Li5AgAs2 in P-6m2 | r2SCAN+rVV10 | volume 16 Å³ per atom
TiNbC2 in I41/amd | DFT-r2SCAN | volume 11 Å³ per atom
Ba3AcFe4O12 in Im-3m | r2SCAN+U | volume 12 Å³ per atom
CoThV2O8 in I-4m2 | r2SCAN+U | volume 13 Å³ per atom
ZrMn6Ge5Si in P-6m2 | DFT-r2SCAN | volume 14 Å³ per atom
LiCrF4 in P2/c | DFT-PBE | volume 11 Å³ per atom
Nb2CN in R3m | DFT-r2SCAN | volume 11 Å³ per atom
RbZrSbO5 in Pnma | DFT-r2SCAN | volume 16 Å³ per atom
Li2Ni2TiO5 in C2/c | r2SCAN+U | volume 9 Å³ per atom
thiospinel NiFe2S4 | DFT-r2SCAN | volume 15 Å³ per atom
Ba2LaBiO6 in P21/c | DFT-r2SCAN | volume 17 Å³ per atom
Be2MnO4 in C2/m | r2SCAN+U | volume 8 Å³ per atom
SeBr4 in I-43m | r2SCAN+D4 | volume 32 Å³ per atom; vs experimental value: SeBr4 (P31c): volume 34.18 Å³/atom (diffraction)
WO3 in R3c | optB86b-vdW | volume 13 Å³ per atom; vs experimental value: WO3 (P21/c): volume 13.22 Å³/atom (diffraction)
CsTl4ClF4 in P-1 | r2SCAN+rVV10 | volume 25 Å³ per atom
CuCrSe2 in R3m | DFT-PBE | volume 19 Å³ per atom; vs experimental value: volume 18.89 Å³/atom (diffraction)
TiSi3O8 in P3221 | DFT-HSE06 | volume 15 Å³ per atom
LiPbVO4 in Fdd2 | DFT-r2SCAN | volume 13 Å³ per atom
La2AgAl2Si in C2/m | DFT-r2SCAN | volume 22 Å³ per atom
Tl2Mg2Pt3Se6 in R-3m | r2SCAN+rVV10 | volume 23 Å³ per atom
Tl2ThCl6 in P21/c | DFT-PBE | volume 39 Å³ per atom
ZrPdP in P63/mmc | DFT-r2SCAN | volume 17 Å³ per atom
WBeB in P63/mmc | DFT-PBE | volume 9 Å³ per atom
YbPtIn in Pnma | DFT-PBE | volume 22 Å³ per atom
Sc3CoNi2Sb3 in I-4m2 | DFT-r2SCAN | volume 19 Å³ per atom
Li2PbF6 in P321 | HSEsol | volume 12 Å³ per atom
Rb2NaLaAs2 in Ibam | DFT-r2SCAN | volume 36 Å³ per atom
NaMn2O4 in Pm | r2SCAN+U | volume 10 Å³ per atom
CsMnVO4 in I-4 | r2SCAN+U | volume 21 Å³ per atom
RuI2F4 in P-1 | r2SCAN+rVV10 | volume 20 Å³ per atom
Li2FeSbO6 in R3 | DFT-PBE | volume 10 Å³ per atom
CaRu2As2 in I4/mmm | DFT-PBE | volume 18 Å³ per atom